DFT results

1. Mg3Ga2Se6 [#1]: HSE06 computed band gap 2.7 eV
2. Bi3ScO6 [#148]: DD-r2SCANH with spin-orbit coupling computed band gap 3.4 eV
3. stannite-type Cu2HgGeTe4: HSEsol computed band gap 0.4 eV
4. Sr2GeSe4 [#40]: DD-r2SCANH with spin-orbit coupling computed band gap 3.2 eV; vs observed: band gap 2.0 eV (optical)
5. CaMg8Hg8Zn15Se32 [#81]: HSEsol computed band gap 1.9 eV
6. Ga7AlAs8 [#216]: G0W0 with spin-orbit coupling computed band gap 1.4 eV
7. monoclinic gallium sesquisulfide [#9]: HSE06 computed band gap 3.0 eV; vs observed: band gap 3.05 eV (monoclinic, single crystal, 300 K, thermoreflectance)
8. Pb23CdO24 [#38]: HSE06+D3 computed band gap 1.8 eV
9. In2(CN2)3 [#167]: HSE06 computed band gap 3.4 eV
10. Mg2CdZn2S5 [#8]: DD-r2SCANH with spin-orbit coupling computed band gap 4.1 eV
11. Cu2HgSiTe2Se2 [#5]: HSE06 computed band gap 0.8 eV
12. chalcopyrite magnesium silicon arsenide: HSE06 computed band gap 1.8 eV; vs observed: band gap 1.83 eV
13. Ba7Sr8CuO16 [#12]: r2SCAN0 computed band gap 4.7 eV
14. Re3Pd [P63/mmc]: r2SCAN computed band gap 0.0 eV
15. Cs4LaSc3P8S28 [#5]: HSEsol computed band gap 3.1 eV
16. ZnInAlSe4 [I-4]: HSE06 computed band gap 2.5 eV
17. LaGaSe2 [Pm]: DD-r2SCANH with spin-orbit coupling computed band gap 1.0 eV
18. Ba3GaN3 [#176]: HSE06 computed band gap 1.2 eV
19. PbSc2S4 [#62]: r2SCAN+rVV10 computed band gap 1.9 eV
20. Sc3MgAl [#63]: PBEsol computed band gap 0.0 eV
21. SnGe3Te4 [#160]: HSE06 computed band gap 0.2 eV
22. Ta5W3 [Im-3m], no spin: r2SCAN+rVV10 computed band gap 0.0 eV
23. LaCuW2O8 [#2]: HSE06 computed band gap 2.9 eV
24. alpha-magnesium silver antimonide: r2SCAN computed band gap 0.2 eV; vs observed: band gap 0.16 eV (estimate from experiment)